Computed values

1. Cs1 Ge1 Se4 Sm1 in P2₁2₁2₁: B3LYP cell volume per atom 35 Å³ per atom [measured: volume 31.04 Å³/atom (298 K, diffraction)]
2. green phase BaYb₂CuO₅: B3LYP cell volume per atom 14 Å³ per atom [measured: volume 13.28 Å³/atom (diffraction)]
3. Cs3Nb2AsSe11 in Cc: MS2 cell volume per atom 33 Å³ per atom [measured: volume 31.08 Å³/atom (diffraction)]
4. LiSn₂As₂ (lithium tin arsenide) in R-3m: r²SCAN+rVV10 cell volume per atom 23 Å³ per atom
5. chalcopyrite AgInS₂ in I-42d: DFT (PBE) cell volume per atom 25 Å³ per atom [measured: volume 24.16 Å³/atom (diffraction)]
6. filled skutterudite LaRu₄Sb₁₂: r²SCAN+D3 cell volume per atom 24 Å³ per atom
7. CrF₃ (chromium fluoride) in R-3c: OFR2 cell volume per atom 11 Å³ per atom
8. demicheleite-(Br) (BiSBr) in Pnma: HSE06 hybrid DFT cell volume per atom 29 Å³ per atom [measured: volume 26.00 Å³/atom (diffraction)]